Task: estimate the r2SCAN result for HfTi2Zn2Al2 in C2/m ((001) biaxial strain, ε = +1.5%).
Answer: calculated band gap 0.00 eV

Q: What does HSE06 give for ordered W3Se0.5S1.5 in Amm2?
A: The calculated band gap is 0.00 eV.

Q: What does r2SCAN give for RaAg2SiS4 in I222?
A: The calculated band gap is 1.43 eV.

Task: estimate the HSEsol result for TaNb2Ni2Al7 in Cm ([010] axis strained uniaxially by +3%).
Answer: calculated band gap 0.00 eV

Q: What does HSE06 give for SrAuCu4 in P-6m2?
A: The calculated band gap is 0.00 eV.

Task: estimate the TASK result for V2Se in P4/nmm (+2.4% uniaxial strain along [001], other dimensions held).
Answer: calculated band gap 0.00 eV

Task: estimate the r²SCAN0 result for TiW2O8 in P-3m1 (on the lattice of ZrW2O8).
Answer: calculated band gap 4.84 eV

Q: What does optB88-vdW give for Ge3Ga2Te6 in R-3m?
A: The calculated band gap is 0.00 eV.

Q: What does vdW-DF-C09 give for PtNi8 in I4/mmm (NM calculation)?
A: The calculated band gap is 0.00 eV.

Task: estimate the LDA result for NiWAs2 in P63/mmc.
Answer: calculated band gap 0.00 eV

Q: What does r²SCAN+D3(BJ) give for NbS in P-6m2 (+1.5% strain along [1-100], no Poisson relaxation)?
A: The calculated band gap is 0.00 eV.

Q: What does PBEsol give for SrCo3B in Imma?
A: The calculated band gap is 0.00 eV.

Task: estimate the r2SCAN result for Pt3O4 in Pm-3n ([001] axis strained uniaxially by -0.5%).
Answer: calculated band gap 0.00 eV

Task: estimate the HSEsol result for C10H8Br2F2N2Pt in P-1 (P = 0.5 GPa).
Answer: calculated band gap 3.33 eV

Task: estimate the HSE06 result for Cs2PbTe2 in Ibam.
Answer: calculated band gap 2.10 eV

Q: What does GLLB-SC give for ZrTi2GeO8 in Cm (at 10 GPa)?
A: The calculated band gap is 4.75 eV.

Q: What does optB86b-vdW give for CuPtAl12 in R-3?
A: The calculated band gap is 0.00 eV.

Task: estimate the HSE06 result for InGa4PAs4 in R3m (at 6 GPa).
Answer: calculated band gap 1.30 eV

Task: estimate the HSE06 result for Si2BGe in C2/m (remark: doubtful: a label or description may not fit the structure that was computed).
Answer: calculated band gap 0.00 eV

Task: estimate the HISS result for tetragonal U3Si.
Answer: calculated band gap 0.00 eV
As measured, U3Si (I4/mcm) has a band gap of 0 eV (metallic, no gap).

Q: What does GW (G0W0@HSE06) give for C6H10O6 in C2 (P = 2 GPa)?
A: The calculated band gap is 8.31 eV.

Q: What does HSE06 give for InGaS3 in P61 (-2% biaxial strain in the (0001) plane)?
A: The calculated band gap is 3.27 eV.
Experiment gives unstrained InGaS3 (P61) a band gap of 2.73 eV (imaging spectroscopic ellipsometry).

Task: estimate the r2SCAN result for Ru2AgCu4 in R3m ((0001) biaxial strain, ε = +0.75%).
Answer: calculated band gap 0.00 eV

Task: estimate the HISS result for MnAu3Cd in P21/m.
Answer: calculated band gap 0.00 eV

Task: estimate the PBEsol+DMFT result for La4CuO7 in C2/m (P = 20 GPa).
Answer: calculated band gap 0.00 eV

Q: What does r2SCAN give for Rh5PtNi4 in P3m1 ([0001] axis strained uniaxially by -2.4%)?
A: The calculated band gap is 0.00 eV.

Q: What does AM05 give for PtCu6In in P-6m2?
A: The calculated band gap is 0.00 eV.

Q: What does TPSS give for LaLuAl2O6 in P4/mmm (P = 3 GPa)?
A: The calculated band gap is 3.25 eV.

Q: What does rev-vdW-DF2 give for HCl in Pnma (P = 6 GPa)?
A: The calculated band gap is 4.81 eV.

Q: What does LDA+U give for Li2PbF6 in P-31m?
A: The calculated band gap is 3.39 eV.

Task: estimate the LDA result for HfZr2S5Te in P1 ((001) biaxial strain, ε = -1%).
Answer: calculated band gap 0.45 eV

Q: What does HSE06 give for RuCo2Ni2Si10 in R3m ((0001) biaxial strain, ε_∥ = -3.6%, ε_⊥ = 0)?
A: The calculated band gap is 0.00 eV.